{"formula": "strontium titanium tin oxide Sr₃Ti₂SnO₉", "sg": "No. 123", "case": "+4.5% biaxial strain parallel to (001), zero out-of-plane strain", "xc": "SevenNet-l3i5 (machine-learned potential)", "strain energy [meV atom⁻¹]": 54.68, "mean in-plane normal stress in the tension-positive convention [GPa]": 13.72}
{"formula": "titanium silicide TiSi", "sg": "No. 65", "case": "-0.8% uniaxial deformation along [001]", "xc": "PET-MAD-S 1.6 (machine-learned potential)", "atomic volume [Å^3/atom]": 14}
{"formula": "barium zirconium tin oxide Ba₂ZrSnO₆", "sg": "No. 123", "case": "at a pressure of 8 GPa", "xc": "GLLB-SC", "calculated E_g (direct) [eV]": 5.461, "measured": "BaZr0.5Sn0.5O3 (alloy, Pm-3m) at ambient pressure: band gap = 4.2 eV (UV-vis diffuse reflectance at room temperature)"}
{"formula": "stannite SnHgCu₂Se₄", "case": "under +3% shear between [100] and [001]", "xc": "PBE+D3(BJ)", "calculated E_gap [eV]": 0.0, "measured": "unstrained SnHgCu2Se4 (stannite, I-42m): band gap = 0.17 eV (300 K, direct)"}
{"formula": "zinc-blende InAs", "sg": "F-43m", "xc": "revPBE", "atomic volume [Å^3/atom]": 30, "measured": "volume = 27.79 Å³/atom (diffraction)"}
{"formula": "hafnium titanium nitride HfTi₆N₇", "sg": "No. 12", "xc": "DFT-PBE", "atomic volume [Å^3/atom]": 10}
{"formula": "vanadium tungsten chromium nitride VWCrN₃", "sg": "No. 156", "case": "with the lattice vectors of TaWCrN₃", "xc": "DFT (LDA)", "remark": "doubtful: the result may owe much to the strain of another method's geometry", "spin polarization near E_F [%]": 72.26, "maximum site-projected spin moment [μ_B]": 1.493}
{"formula": "calcium bismuth tantalum oxide Ca₂BiTaO₆", "sg": "No. 87", "case": "at a pressure of 4 GPa", "xc": "optB88-vdW", "conduction-band effective mass [mₑ]": 0.62}
{"formula": "NbRu4MoC6", "sg": "P-6m2", "xc": "PET-OMat-S (machine-learned potential)", "enthalpy of formation [eV atom⁻¹]": 0.3}
{"formula": "CdPbS₂O₆", "sg": "No. 6", "xc": "DFT-PBEsol", "lattice constant a [Å]": 4.363, "cell parameter along the b axis [Å]": 5.236, "c lattice constant [Å]": 6.210, "mass per unit volume [g/cm³]": 5.918, "mean nearest-neighbour distance [Å]": 1.731, "β (conventional cell) [degrees]": 108.4}
{"formula": "ordered CuIn₀.₅Al₀.₅O₂", "sg": "No. 164", "case": "with the lattice vectors of Cu₂GaAlO₄", "xc": "DFT-PBE", "remark": "without LO-TO splitting", "highest-frequency Γ mode without LO–TO splitting [cm-1]": 827}
{"formula": "LaY4N5", "sg": "R-3m", "case": "+2% biaxial strain in the (0001) plane", "xc": "DFT-r2SCAN", "strain energy [meV atom⁻¹]": 12.82, "mean in-plane normal stress in the tension-positive convention [GPa]": 6.478}
{"formula": "intermetallic LiIrGa₂", "sg": "No. 225", "case": "(001) in-plane biaxial strain of -3%", "xc": "BLYP", "remark": "doubtful", "strain energy [meV atom⁻¹]": 4.142}
{"formula": "KLaTi2O6", "sg": "P4/mmm", "case": "-1.5% biaxial strain in the (100) plane", "xc": "PET-OMat-S (machine-learned potential)", "strain energy [meV atom⁻¹]": 6.290, "mean in-plane normal stress in the tension-positive convention [GPa]": -5.668}
{"formula": "TaSi₅C₆", "sg": "No. 156", "case": "(0001) in-plane biaxial strain of +3%", "xc": "DFT-PBE", "D(E) averaged from about 0.4 eV below to about 0.4 eV above E_F [states/eV per atom]": 0.167, "mean in-plane normal stress in the tension-positive convention [GPa]": 13.79}
{"formula": "In2B2AlP5", "sg": "R3m", "xc": "DFT-PBEsol", "mass per unit volume [g/cm³]": 3.876, "mean nearest-neighbour distance [Å]": 2.167, "lattice constant a [Å]": 3.701, "c lattice constant [Å]": 46.93, "average distance from the B site to its 4 nearest neighbors [Å]": 2.147}
{"formula": "WMoN2", "sg": "P-6m2", "xc": "DFT-PBEsol", "D(E) averaged from about 0.4 eV below to about 0.4 eV above E_F [states/eV per atom]": 0.383, "E_rel (reference: P3m1 ordering, 6% unlike pairs) [meV atom⁻¹]": -2.579}
{"formula": "rhombohedral perovskite AlLaO₃", "xc": "DFT-PBE", "calculated E_g (direct) [eV]": 4.111, "measured": "band gap = 5.6 eV (perovskite)"}
{"formula": "scandium copper indium oxide ScCu₃In₂O₆", "sg": "No. 12", "xc": "SevenNet-0+D3(BJ) (machine-learned potential)", "atomic volume [Å^3/atom]": 14}
{"formula": "2H-Au", "xc": "DFT-r2SCAN", "remark": "doubtful", "mean nearest-neighbour distance [Å]": 2.901}
{"formula": "copper cobalt tin selenide Cu₂CoSnSe₄", "sg": "No. 5", "xc": "DFT-PBE", "maximum site-projected spin moment [μ_B]": 2.036}
{"formula": "MgBaTe₂O₇", "sg": "No. 40", "case": "-3% uniaxial deformation along [100]", "xc": "LAK", "conduction-band effective mass [mₑ]": 0.97}
{"formula": "SnGe3Si12", "sg": "Cm", "case": "+2.4% biaxial strain in the (100) plane", "xc": "DFT-PBEsol", "maximum first-shell Ge–neighbour separation r_max [Å]": 2.467, "strain perpendicular to the (100) plane [%]": -1.502}
{"formula": "magnesium cadmium zinc sulfide Mg₃CdZn₂S₆", "sg": "No. 156", "xc": "DFT-PBEsol", "static k value": 8}
{"formula": "CSiO₄", "sg": "No. 65", "xc": "DFT-PBE", "calculated E_g (direct) [eV]": 1.963}
{"formula": "P₂O₃", "sg": "No. 227", "xc": "r2SCAN+rVV10", "atomic volume [Å^3/atom]": 16, "measured": "P2O3 (P21/m): volume = 16.60 Å³/atom (diffraction)"}
{"formula": "In₂AsF", "sg": "No. 129", "xc": "DFT-PBEsol", "D(E) averaged from about 0.2 eV below to about 0.2 eV above E_F [states/eV per atom]": 0.307}
{"formula": "HgPNI₂", "sg": "No. 38", "xc": "PBE0@PBE", "calculated E_g (direct) [eV]": 2.848}
{"formula": "ZnSiTe₃", "sg": "No. 161", "xc": "DFT-PBE", "mass per unit volume [g/cm³]": 5.848, "mean nearest-neighbour distance [Å]": 2.712, "lattice constant a [Å]": 7.012, "c lattice constant [Å]": 19.06, "average distance from the Te site to its 4 nearest neighbors [Å]": 2.811}
{"formula": "hafnium zirconium titanium sulfide HfZrTiS₆", "sg": "No. 156", "xc": "PBE+D3(BJ)", "remark": "doubtful: the gap is so narrow that the bands may be inverted", "m_h* (harmonic average over directions) [mₑ]": 0.554}
{"formula": "LuTaO4", "sg": "P2/c", "xc": "DFT-PBE", "wavenumber of the lowest-lying optical phonon at the Brillouin zone centre (negative if imaginary) [cm-1]": 85.98}
{"formula": "manganese gallium aluminum germanide Mn₂GaAl₂Ge", "sg": "No. 99", "case": "(001) in-plane biaxial strain of -1.6%", "xc": "DFT-PBE", "D(E) averaged from about 0.2 eV below to about 0.2 eV above E_F [states/eV per atom]": 0.281, "spin polarization near E_F [%]": -3.08, "maximum site-projected spin moment [μ_B]": 2.007, "mean in-plane normal stress in the tension-positive convention [GPa]": -4.158}